Calculated properties

Compound	Space group	Case	Theory	Remark	Calculated E_g [eV]	observed
CdRb2O2	No. 60	-	hybrid DFT (HSE06)	-	2.65	-
monoclinic Tb2O3	-	-	hybrid DFT (HSE06)	4f levels left out	5.57	Tb2O3 (Ia-3): band gap 3.8 eV (optical edge)
SnTl4TeS2	No. 140	non-spin-polarized	DFT (r2SCAN)	-	0.21	-
CsSrSb	P4/nmm	-	hybrid DFT (HSE06)	-	1.97	-
Hf2S	No. 194	-	r2SCAN+rVV10	-	0.00	-
CoAs2O6	No. 162	-	r2SCAN+U	-	3.16	-
WTaCr2O8	No. 3	-	DFT (r2SCAN)	-	0.00	-
Ba2AuBi	Fm-3m	-	hybrid DFT (HSE06)	-	0.75	-